Computed values

Q: What does PBE give for Hg_Li in LiF [I4/mmm] (under +0.5% of biaxial strain in the (001) plane, 1 in 16)?
A: The cell parameter a is 2.885 Å, the c-axis lattice parameter is 4.656 Å, the mean dopant-site bond length (CN = 6) is 2.534 Å and the ΔV_atom/V_atom is 14.88 %.

Q: What does MACE-MPA-0 (machine-learned potential) give for cuprite-type Ag2O?
A: The polycrystalline longitudinal sound velocity is 3.098 km s⁻¹, the transverse elastic wave velocity in the polycrystal is 0.717 km s⁻¹ and the ΘD (elastic) is 91.68 K.
As measured, Ag2O (Pn-3m) has a Debye temperature of 90 K.

Task: estimate the PBE+D2 result for a nanosheet of VAsBr [P3m1] (2 layers) (remark: doubtful).
Answer: WF 3.83 eV

Q: What does PW91 give for a (11-20)-oriented surface of hexagonal CdS (6.3 Å film)?
A: The electron affinity (EA) is 4.03 eV.
When CdS (P63mc) is measured, the electron affinity is 4.8 eV (single crystal, photoemission).

Q: What does PET-OMAD-S (machine-learned potential) give for a (10-10)-oriented surface of ScInF6 [R-3] (4.9 Å film) (remark: doubtful: the cells may differ in a second way, such as a distortion that only some of them made, so their differences needn't come from the stated change)?
A: The E_surf is 0.47 J/m^2.

Task: estimate the LDA result for P_S (next to 3 Ta) in TaWS2Se2 [P3m1] (12.5% P).
Answer: electronic DOS in a window of about ±0.4 eV centered on the Fermi energy 0.362 states/eV per atom

Task: estimate the r2SCAN result for P_S (site 1 of 2) in LiHS [Pmc21] (1 in 8).
Answer: M_tot per cell 1 μB and largest on-site spin moment 0.373 μB

Task: estimate the PBE result for a neutral Cu-on-Li antisite in LiCu2P2 [I4/mmm] (25-atom cell).
Answer: electronic DOS in a window of about ±0.4 eV centered on the Fermi energy 0.198 states/eV per atom

Task: estimate the PET-OMAD-S+D3(BJ) (machine-learned potential) result for a (0 1 0)-oriented surface of ordered GaAs0.8Sb0.2 [Cm] (6.1 Å film).
Answer: E_surf 0.89 J/m^2

Task: estimate the r2SCAN result for a neutral O interstitial in Ti3Se2O4 [C2] (27-atom cell, from the pure elements) (remark: doubtful: it includes the strain energy of another functional's geometry).
Answer: ΔEf -2.49 eV

Q: What does PBE give for a (1 0 0)-oriented surface of VCo2NiSi2 [Pmn21] (5.4 Å film)?
A: The WF is 4.73 eV.

Q: What does LDA give for a (11-20)-oriented surface of CdSnTe2 [R-3m] (6.7 Å film) (remark: doubtful: it includes the strain energy of another functional's geometry)?
A: The E_surf is 0.52 J/m^2.

Task: estimate the PBE result for Si_C (site 1 of 2) in HfTa2C3 [Immm] (under -1.5% of biaxial strain in the (001) plane ({110} on the underlying cubic axes), 1 in 15) (remark: doubtful: it includes the strain energy of another functional's geometry).
Answer: substitution energy E_sub 4.68 eV

Task: estimate the PBEsol result for Co_Fe in zinc blende FeN [F-43m] (1 in 16) (remark: doubtful).
Answer: substitution energy E_sub 0.34 eV

Task: estimate the LDA result for the (110) surface of HfTaC2 [P4/mmm] (4.5 Å film).
Answer: electronic DOS in a window of about ±0.2 eV centered on the Fermi energy 0.282 states/eV per atom

Q: What does PET-MAD-S 1.6 (machine-learned potential) give for Sn4Si3Ge5 [Cm]?
A: The bulk modulus is 58 GPa.

Q: What does PBE+D3 give for SnO2 [Cmmm] (under -2.4% of biaxial strain in the (110) plane)?
A: The calculated widest gap in the density of states around EF is 0.853 eV and the calculated E_LUMO − E_HOMO is 0.853 eV.
As measured, unstrained SnO2 (tetragonal) has a band gap of 3.6 eV (bulk value).

Q: What does PET-MAD-S 1.6 (machine-learned potential) give for CsMgF3 [Pm-3m]?
A: The volume per atom is 14.7 Å^3/atom.

Task: estimate the PBEsol result for the (001) surface of Pd4Se [P-421c] (11.3 Å film).
Answer: WF 4.82 eV

Task: estimate the PBE result for a (1 0 0)-oriented surface of orthorhombic ZnGeN2 (5.4 Å film).
Answer: calculated bandgap energy 1.62 eV
As measured, bulk ZnGeN2 (Pna21) has a band gap of 3.2 eV (powder, diffuse reflectance at room temperature).

Q: What does PBE give for a (0 0 1)-oriented surface of Ag (10.1 Å film) (remark: doubtful: it includes the strain energy of another functional's geometry)?
A: The E_surf is 0.77 J/m^2.
Experimentally, Ag (Fm-3m) has a mean surface energy of 1.14 J/m² (crystal-vapor).

Q: What does PBE0@PBE give for a nanosheet of MoSTe?
A: The calculated bandgap energy is 2.39 eV.

Task: estimate the PBE+D3(BJ) result for a nanosheet of NiSePS2 [C2] (1 layer).
Answer: electronic DOS in a window of about ±0.2 eV centered on the Fermi energy 0.353 states/eV per atom, spin polarization ratio near the Fermi energy -4.09 % and largest on-site spin moment 1.166 μB

Task: estimate the PBE result for a (1 1 0)-oriented surface of Mn2NiAu [P4/mmm] (6.3 Å film) (remark: doubtful).
Answer: spin polarization ratio near the Fermi energy -34.87 %

Q: What does rev-vdW-DF2 give for Hf_Nb (site 2 of 3) in ordered NbAs0.25P0.75 [C2] (25% Hf)?
A: The electronic DOS in a window of about ±0.4 eV centered on the Fermi energy is 0.463 states/eV per atom.

Q: What does PBE+D3(BJ) give for LiC12 [P6/mmm]?
A: The volume per atom is 8.5 Å^3/atom.

Q: What does PBEsol give for a (0 1 0)-oriented surface of PtNiSi2 [Pmc21] (17.6 Å film)?
A: The electronic DOS in a window of about ±0.2 eV centered on the Fermi energy is 0.439 states/eV per atom.

Task: estimate the PBEsol result for TiPtSi2 [Pmn21].
Answer: cell parameter a 4.022 Å, unit-cell parameter b 5.559 Å, c-axis lattice parameter 5.069 Å, volumetric mass density 8.766 g/cm3, average distance from each atom to its closest neighbor 2.542 Å and minimum distance between any two atoms 2.522 Å

Task: estimate the PBEsol result for a nanosheet of Bi2S2Se (remark: doubtful).
Answer: ionization energy 6.03 eV

Q: What does PBE give for a (11-20)-oriented surface of NiAs-type CrTe (4.1 Å film)?
A: The E_surf is 0.28 J/m^2.

Q: What does r2SCAN give for the (0001) surface of C40 NbSi2 [P6222] (4.4 Å film)?
A: The WF is 4.35 eV.
Measurements on NbSi2 (P6222) find a work function of 4.18 eV (298 K).

Task: estimate the HSE03 result for the (111) surface of antifluorite Li2S [Fm-3m] (16.5 Å film).
Answer: electron affinity (EA) 1.02 eV